compound	symmetry	system	theory	remark	result	lab value
chromous fluoride	P21/c, No. 14	-	r2SCAN meta-GGA	-	average volume per atom 13.0 Å³/atom	volume = 12.96 Å³/atom (diffraction)
nickelous sulfate	Cmcm, No. 63	-	optB88-vdW	-	lattice constant a 5.205 angstrom; lattice parameter b 7.862 angstrom; lattice constant c 6.296 angstrom	a = 5.155, b = 7.842, c = 6.338 Å (diffraction, on the paper's own axes)
Rb2AgVS4 (rubidium silver vanadium sulfide)	Fddd, No. 70	-	r2SCANh	-	formation energy from the elements -1.16 eV/atom	-
aluminium arsenide	-	using the r²SCAN-relaxed structure	G0W0 from r2SCAN	-	calculated bandgap energy 2.43 eV	band gap = 2.17 eV (indirect, approximate)
alpha-cuprous thiocyanate	-	-	r2SCANh	-	calculated minimum vertical gap between the valence and conduction bands 3.49 eV	CuSCN (rhombohedral beta-CuSCN, R3m): smallest direct gap = 3.84 eV (film, UV-vis absorption)
rutile SnO2	P42/mnm	on the r2SCAN structure	r2SCAN0	-	calculated bandgap energy 4.03 eV	band gap = 3.5 eV (approximate)
AlB2-type titanium diboride	-	-	GGA-PBEsol	-	C33 472 GPa; C44 276 GPa; C66 302 GPa	C33 = 462 GPa (hexagonal), C44 = 263.2 GPa (single crystal, 300 K, rectangular parallelepiped resonance), C66 = 302.7 GPa (resonant ultrasound spectroscopy)
D023 HfAl3	I4/mmm	-	optB88-vdW	-	lattice constant a 3.996 angstrom; lattice constant c 17.204 angstrom	a = 3.99, c = 17.15 Å (X-ray diffraction)
Fe2MnSi (iron manganese silicide)	Fm-3m, No. 225	-	B3LYP	-	net spin moment 0.07 μB per atom	saturation moment per atom = 0.4625 μB (2 K, spontaneous magnetization)
intermetallic HoIr	Pm-3m, No. 221	-	r2SCAN meta-GGA	-	lattice constant a 3.387 angstrom	a = 3.383 Å (CsCl type)
Tl3CuNb2Se12 (thallium copper niobium selenide)	P21/c, No. 14	-	PBE+D3	D3 may have made this false	calculated bandgap energy 0.92 eV	-
TlBiS2	R-3m	on the r2SCAN+rVV10 structure	r2SCAN0	-	calculated bandgap energy 1.57 eV	band gap = 0.4 eV
zirconium(III) iodide	Pmmn, No. 59	-	r2SCAN0	-	formation energy from the elements -1.24 eV/atom	ZrI3 (phase not stated): formation enthalpy = -397.48 kJ/mol (298 K)
Pd3P2S8	P-3m1	-	HSE06+D3	-	lattice constant a 6.757 angstrom; lattice constant c 7.164 angstrom	a = 6.836, c = 7.239 Å (diffraction)
B2 AlIr	-	-	LAK	-	formation energy from the elements -1.07 eV/atom	formation enthalpy = -0.9613 eV/atom (powder, direct synthesis calorimetry)
hcp elemental thallium	-	-	HSE06+D3	-	Θ_D 95.6 K	Debye temperature = 78.5 K (compiled low-temperature limit)
beta-silver monoiodide	P63mc, No. 186	-	r2SCAN meta-GGA	-	average volume per atom 35.6 Å³/atom	volume = 34.03 Å³/atom (diffraction)
fluorite ceric oxide	-	-	r2SCAN meta-GGA	-	highest vibrational frequency at Γ including longitudinal-transverse optical splitting 542 cm-1; ν_LO(Γ) 542 cm-1	zone-centre LO phonon = 597 cm⁻¹ (F1u mode)
hercynite (ferrous aluminate)	-	-	r2SCAN+D4	-	lattice constant a 8.114 angstrom	a = 8.146 Å (polycrystal, X-ray diffraction)
9R-barium ruthenium trioxide	R-3m, No. 166	-	BLYP	-	m_spin(Ru) 0.73 μB	-
Ti2InC	P63/mmc	-	revPBE+D3	-	average volume per atom 14.4 Å³/atom	-
cubic BAs	F-43m	-	HSE06+D3	-	calculated bandgap energy 1.79 eV	band gap = 1.82 eV (zincblende)
rutile GeO2	P42/mnm	-	RPBE	-	compression modulus 182 GPa	bulk modulus = 265 GPa (rutile, single crystal, isothermal, K' assumed 4, diamond anvil cell XRD)
L12 LaPd3	Pm-3m	-	HSE06 hybrid DFT	-	lattice constant a 4.201 angstrom	a = 4.225 Å (diffraction)
CuSO4·5H2O	P-1, No. 2	-	r2SCAN+D3	-	net spin moment 0.05 μB per atom	-
La4Ni3O10	Cmce	-	DFT-LDA	-	net spin moment 0.00 μB per atom	-
FeB-type YPt	Pnma	-	PET-OMATPES (a learned potential that was trained on r2SCAN), at its own relaxed structure and not DFT's	-	formation energy from the elements -1.37 eV/atom	formation enthalpy = -208 kJ/mol (powder, direct synthesis calorimetry at 1473 K)
NaTl-type lithium aluminide	-	-	LAK	-	average volume per atom 15.8 Å³/atom	-
hausmannite (manganomanganic oxide)	-	-	GGA-PBE	-	highest vibrational frequency at Γ including longitudinal-transverse optical splitting 614 cm-1	-
manganese tetraboride	P21/c, No. 14	-	BEEF-vdW	-	C33 532 GPa; C44 236 GPa; C66 230 GPa	-
EuF2	Fm-3m	-	PBEsol+U, on the crystal relaxed again in that	-	highest vibrational frequency at Γ including longitudinal-transverse optical splitting 349 cm-1; ν_LO(Γ) 349 cm-1	zone-centre LO phonon = 347 cm⁻¹ (fluorite, 298 K)
Ba(IO3)2·H2O	C2/c, No. 15	-	RPBE	-	average volume per atom 18.3 Å³/atom	volume = 14.91 Å³/atom (diffraction)